First-principles data

With PBEsol, we obtain for CdHgSTe (Pmm2) an average volume per atom of 29.6 Å^3/atom.
In the lab, AgNaO (I-4m2) shows a volume of 17.37 Å³/atom (diffraction). With r2SCAN, we obtain for AgNaO (No. 129) ((1+1) SL) an average volume per atom of 14.5 Å^3/atom.
Calculations on Ta2SnPbS4 (P-6m2) (2 + 2 superlattice) with PET-MAD-S 1.6 (machine-learned potential) yield an average volume per atom of 21.6 Å^3/atom.
Calculations on GaAlP2 (No. 156) ((3+3) SL) with PET-OMat-S (machine-learned potential) yield an average volume per atom of 20.9 Å^3/atom.
Calculations on TaHfSr2O6 (No. 123) ((1+1) SL) with MACE-MPA-0 (machine-learned potential) yield an average volume per atom of 13.8 Å^3/atom.
Calculations on Hf2Zr2CN3 (Cm) (4 + 4 superlattice) with PBE yield an average volume per atom of 12.2 Å^3/atom.
With PBEsol, we obtain for Ni2Co2FeMn (No. 99) ((1+1) SL) (remark: doubtful) an average volume per atom of 10.4 Å^3/atom.
With PBEsol, we obtain for Ga2InP3 (No. 156) an average volume per atom of 21.8 Å^3/atom.
With PBE, we obtain for PdAgCo2 (No. 187) ((3+3) SL) an average volume per atom of 14.0 Å^3/atom.
With SevenNet-l3i5 (machine-learned potential), we obtain for Al2AsP (No. 160) an average volume per atom of 22.0 Å^3/atom.
With PBEsol, we obtain for InBAl2Sb2AsP (No. 6) ((2+2) SL) an average volume per atom of 23.5 Å^3/atom.
With PET-OMat-S (machine-learned potential), we obtain for NiPt2Co (No. 47) an average volume per atom of 13.4 Å^3/atom.